Computed values

B1 N1 [F4̄3m], -2.4% (001) biaxial strain, out-of-plane dimension fixed by r²SCAN -> E(ε) − E(0) 22.84 meV/atom, direction-averaged in-plane stress σip (positive for tension) -26.49 GPa
Br3 Cr1 K1 [Pm3̄m] by r²SCAN -> magnetization M 0.8 μ_B/atom
Ru1 Si1 Sm1 [P4/nmm] by MACE-MPA-0 (machine-learned potential) -> atomic volume 20 A^3/atom [experimental value: volume 19.50 Å³/atom (diffraction)]
Ga5 N6 Sc1 [Cm] by GFN1-xTB (tight binding) -> bulk modulus 103 GPa
Bi3Sb [Cm], +0.75% uniaxial strain along [100] by WC (remark: doubtful) -> N(E) within ~0.2 eV of EF 0.098 states/eV per atom
Ge1 O8 Si2 Sn1 [Immm] by PET-MAD-S 1.6+D3(BJ) (machine-learned potential) -> atomic volume 9 A^3/atom
Ni1 Pt1 Ru1 Si6 [Imm2] by PET-OMat-S (machine-learned potential) -> atomic volume 15 A^3/atom
Ga1 In1 N1 Sb1 [R3m], (0001) biaxial strain, ε = -1% by r2SCAN+D3(BJ) -> N(E) within ~0.2 eV of EF 0.172 states/eV per atom